Cr2P4O13 (P21/c): calculated and measured properties

Volume: calculated: r²SCAN+U 11.93 Å³/atom | lab: 11.81 Å³/atom (diffraction)